Calculated properties

[PET-OMAD-S (machine-learned potential)] TiRuAl [Amm2], uniaxial [001] strain of -3%: strain-induced change in total energy = 8.924 meV per atom, uniaxial tensile stress (negative in compression) = -6.432 GPa
[DFT (r2SCAN)] HgZn4SSe4 [I-4m2]: hole effective mass (harmonic mean over directions) = 0.278 m0
[MACE-MPA-0 (machine-learned potential)] SrRhO3 [P6_3/mmc]: elastic stiffness coefficient c11 = 152.9 GPa, elastic stiffness coefficient c12 = 64.56 GPa, elastic stiffness coefficient c13 = 53.06 GPa, elastic stiffness coefficient c33 = 144.9 GPa, elastic stiffness coefficient c44 = -15.20 GPa
[DFT-LDA] Hf3MnPd12 [P4/mmm]: magnetic moment per atom = 0.27 μB/atom
[WC] NbCo2Ag [Fm-3m]: electronic density of states near the Fermi level (within about 0.2 eV) = 0.465 states/eV per atom, average Fermi velocity = 3.256 10⁵ m/s
[PBEsol+D3(BJ)] C15H15N3O2 [P-1] (remark: doubtful): effective mass of electrons = 4.85 m0
[SCAN0] CsKGe2Sb2 [P3m1], constrained to the CsKGe2As2 lattice: computed Eg = 1.70 eV
[hybrid DFT (HSE06)] Cs2CaClI3 [Immm]: computed minimum direct band gap = 5.054 eV
[r²SCAN+D3(BJ)] C14H18Br2N2Pd [P-1], at 6 GPa: largest C–ligand distance in the first coordination shell = 1.479 angstrom, volume change = -20.11 %
[rVV10] alpha-SnO, uniaxial [110] strain of -2.4%: volume = 18.5 Å3/atom [measured: unstrained SnO (P4/nmm): volume 18.13 Å³/atom (296 K, diffraction)]
[r²SCAN+D4] Ca3In2O6 [I4/mmm]: computed minimum direct band gap = 2.536 eV
[N12] VO [R-3m], started as C2/m: formation enthalpy = -1.68 eV atom⁻¹ [measured: VO (Fm-3m): formation enthalpy -100 kcal/mol (298 K)]
[SG4] CdZn4SeTe4 [Imm2]: compression modulus = 51 GPa
[r²SCAN+rVV10] ReTiSe4 [Cmmm] (remark: doubtful: it includes the strain energy of another functional's geometry): formation enthalpy = -0.52 eV atom⁻¹
[rVV10] TiMnFePt [F-43m], (001)-plane biaxial strain: +2.25%, cell clamped out of plane: electronic density of states near the Fermi level (within about 0.2 eV) = 0.483 states/eV per atom, average Fermi velocity = 2.988 10⁵ m/s, electron spin polarization in an energy window around EF = 50.50 %, maximum site-projected spin moment = 3.444 Bohr magnetons, spin-orbit-induced magnetic anisotropy energy (positive for an easy axis) = -0.034 meV per atom, MAE density (easy axis if positive) = -0.370 MJ/m³
[DFT (r2SCAN)] chalcopyrite CuInTe2, (001)-plane biaxial strain: -1%: strain-induced change in total energy = 1.252 meV per atom, average in-plane normal stress (+ tensile, − compressive) = -0.627 GPa
[DFT-LDA] spinel MgIn2Se4 (remark: doubtful: it includes the strain energy of another functional's geometry): relative energy vs. the R-3m polymorph = 3.01 meV per atom
[hybrid DFT (HSE06)] BaSn2Te3 [P-3m1]: computed Eg = 0.97 eV
[PET-OMat-S (machine-learned potential)] GeSiC2 [P3m1]: formation enthalpy = 0.45 eV atom⁻¹
[PET-OMAD-S (machine-learned potential)] Hf2Nb2WC5 [R3m], R3m-ordered, unlike-pair fraction 30%: formation enthalpy = -0.66 eV atom⁻¹
[hybrid DFT (HSE06)] AuGaSe2 [R-3m]: volume = 23.9 Å3/atom
[hybrid DFT (HSE06)] MgLu2SiO6 [R-3] (remark: doubtful: it includes the strain energy of another functional's geometry): formation enthalpy = -3.26 eV atom⁻¹
[PET-OMat-S (machine-learned potential)] B2Al5As4P3 [R3m]: volume = 19.7 Å3/atom
[B3PW91] InGaWO6 [P-31c], uniaxial [0001] strain of -1.5%: computed Eg = 4.43 eV
[GFN1-xTB (tight binding)] BeSe2 [Pa-3], at 2 GPa: enthalpy relative to the Pnnm phase = -12.33 meV per atom
[hybrid DFT (HSE06)] PbCdSe2 [P3m1]: computed minimum direct band gap = 1.897 eV
[SevenNet-0+D3(BJ) (machine-learned potential)] AgCd2GaSe4 [Cm], (010)-plane biaxial strain: +1%: strain-induced change in total energy = 0.931 meV per atom, average in-plane normal stress (+ tensile, − compressive) = 0.569 GPa
[hybrid DFT (HSE06)] KYZnCl6 [P312]: computed minimum direct band gap = 5.776 eV
[DFT (r2SCAN)] Cs5AuAsP [R-3m], R-3m-ordered, unlike-pair fraction 100%: volume = 39.3 Å3/atom
[HSEsol] Ni2CuSn [Fm-3m], +3% shear strain between [110] and [001]: electronic density of states near the Fermi level (within about 0.2 eV) = 0.356 states/eV per atom, average Fermi velocity = 9.258 10⁵ m/s, strain-induced change in total energy = 3.782 meV per atom, τ = 3.218 GPa
[DFT (PBEsol)] Ag4CuAuTa2Te8 [I-4m2]: hole effective mass (harmonic mean over directions) = 0.392 m0
[DFT (r2SCAN)] ε-TeI4, ε = +2.25% along [001], all other strain components zero: computed Eg = 1.84 eV